Computed values

Pa2U (space group P63mc, No. 186) | r2SCAN | total magnetic moment per atom: 0.00 Bohr magnetons per atom
Br3CoCs (space group P63/mmc, No. 194), double counting: following, kelvin: 600 | PBEsol+DMFT at 600 K, paramagnetic | Eg (DMFT, paramagnetic): 3.4 eV | maximum single-axis long-lived local moment of the paramagnetic phase from DMFT: 2.9 μB | largest equal-time local moment along one axis in DMFT: 2.91 μB
AgAsTeO6 (space group Imma) | r2SCAN | crystallographic density Dx: 5.68 g/cm^3 | energy above the lowest-energy combination of other phases: 73 meV per atom | E_coh per atom: 3.70 eV atom⁻¹
NaFeVO4 (space group Pc) | r2SCAN+U | heat of formation: -2.06 eV atom⁻¹
Mg7Nd (space group P4/mmm, No. 123) | PBE | G: 23 GPa | Young's modulus: 57 GPa
O12SiTa4 (space group I-4, No. 82), temperature: 1200 | PET-MAD corrected by r2SCAN, by classical dynamics at 300 K | linear CTE at 300 K (MD, DFT-corrected potential): 4.0 ×10⁻⁶ K⁻¹
BaF4Pb (space group P21/m, No. 11), NM calculation | PBE0 | calculated minimum direct band gap: 7.17 eV | crystallographic density Dx: 6.72 g/cm^3
C2Na2Pd (space group P-3m1, No. 164) | HSE06 | calculated electronic band gap: 1.46 eV [observed: smallest direct gap 2.09 eV (powder, diffuse reflectance)]